[r²SCANh] HfMoSb4 (space group Cm): average volume per atom = 23 Å³/atom
[r²SCAN] MgHf2N3 (space group Pnma): average volume per atom = 11 Å³/atom
[r²SCAN] Fe4AlGe(01-12) (space group P3m1): surface formation energy = 1.6 J m⁻²
[r²SCAN] diniobium carbide (Nb2C) (space group Pnma), (201) surface: surface formation energy = 2.9 J m⁻²
[r²SCAN] sodium aluminum molybdate (NaAlMo2O8) (space group C2/c): bulk elastic modulus = 45 GPa
[r²SCAN] cesium trifluoromethoxide (CsCOF3) (space group P2_1/c): ρ = 3.32 g/cm^3, E_compound − E_competing phases = -23 meV per atom, E_coh per atom = 4.45 eV/atom
[r²SCAN] NaAg3O2 (space group Ibam), (010) surface: surface formation energy = 0.8 J m⁻²
[derived from G0W0 from HSE06] AlSiCN (space group Pmn2_1): G₀W₀ quasiparticle gap opening relative to HSE06 = 0.76 eV
[r²SCAN+rVV10] LaMgGa (space group P-62m): average volume per atom = 25 Å³/atom [observed: volume 25.56 Å³/atom (diffraction)]
[r²SCAN+rVV10] AlB2-type BaGa2(0001) (space group P6/mmm): surface formation energy = 1.0 J m⁻²
[an optimally tuned hybrid with spin-orbit coupling] Y(NO3)3 (space group P21/c): calculated electronic band gap = 7.6 eV
[HSE06+D3] Hg5Te4S (space group R3m): average volume per atom = 32 Å³/atom
[r²SCAN] FeRh2Cd (space group Fm-3m): maximum local moment m_max = 3.45 μ_B, volume magnetization μ_0M = 0.90 T, Fermi-level spin polarization magnitude = 43 %, magnetic energy difference ΔE = E_other − E_FM (lowest-energy other order) = 227 meV per magnetic atom
[GGA-PBEsol] B2 TbZn(110): work function Φ = 3.5 eV
[r²SCAN+rVV10] CuCdGaS3 (space group C222_1): enthalpy of formation = -0.7 eV/atom
[r²SCAN+DMFT at 600 K with a fixed double counting] Y2Ru (space group I4/mcm): magnetic-ion contribution to the states at the poorer edge of the DMFT gap (0 if there is no gap or a wide band sets it) = 0.00 %
[r²SCAN+U] Mn5W(PO4)6 (space group P1): ρ = 3.74 g/cm^3, E_compound − E_competing phases = 55 meV per atom
[r²SCAN+rVV10] carbonyl diazide (CON6) (space group Pnma), (101) surface: surface formation energy = 0.1 J m⁻²
[GGA-PBEsol] SnTe5 (space group P2/m): average volume per atom = 31 Å³/atom
[AFQMC on cohesion (with the RPA's size correction)] BaMgF4 (space group Cmc21): atomisation energy per atom calculated with AFQMC = 5.173 eV/atom, correlation fraction of the cohesive energy (E_coh^corr/E_coh) = 24 %
[r²SCAN+rVV10] ScTe2 (space group P-3m1): magnetic moment per atom = 0.0 Bohr magnetons per atom
[HSEsol] Rb3AuSn4 (space group Pmmn): calculated electronic band gap = 0.8 eV
[r²SCAN] AgAl3As2Se2 (space group Fmm2): ρ = 4.36 g/cm^3, E_coh per atom = 3.67 eV/atom
[HSE] yttrium borate (YBO3) (space group Cmcm): average volume per atom = 11 Å³/atom [observed: volume 10.89 Å³/atom (diffraction)]